Computed values

With DFT-HSE06, we obtain for CuNa2O2Tl [I4mm] a calculated band gap of 0.76 eV. Calculations on NbTa [Cmmm] with N12-SX yield a calculated band gap of 0.00 eV. With DFT-HSE06, we obtain for magnesium orthogermanate (Mg2GeO4) [Fd-3m] a calculated band gap of 5.28 eV. As measured, Mg2GeO4 (spinel, Fd-3m) has an optical gap of 5.1 eV (film, spectroscopic ellipsometry). With DFT-HSE06, we obtain for Ge3O2Se4 [P1] ((010) in-plane biaxial strain of -1.2%) a calculated band gap of 2.27 eV. Calculations on Sn4S3Se [P4/mmm] with AM05 yield a calculated band gap of 0.00 eV. When SnS0.75Se0.25 (alloy, orthorhombic, Pnma) is measured, the smallest direct gap is 1.2 eV (film, UV-Vis transmission). Calculations on BeCdS4Zn2 [P-42m] (in the unit cell of BeZn2CdSe4) with DFT (LDA) yield a calculated band gap of 1.40 eV. Calculations on nickel(II) telluride (NiTe) [Cmcm] (in the unit cell of PtTe) with DFT-r2SCAN yield a calculated band gap of 0.00 eV. With DFT-HSE06, we obtain for Si2WZr2 [P4/mbm] a calculated band gap of 0.00 eV. With HSEsol, we obtain for BeK2O2 [I4/mmm] a calculated band gap of 4.21 eV. With r2SCANh, we obtain for magnesium boron nitride (Mg3BN3) [P4/mmm] a calculated band gap of 1.28 eV. With DFT-r2SCAN, we obtain for MoPt2W [Pmmm] (in the unit cell of WMoRh2) a calculated band gap of 0.00 eV. Calculations on B1 tantalum carbide ((110) in-plane biaxial strain of -0.8%) with DFT-HSE06 yield a calculated band gap of 0.00 eV.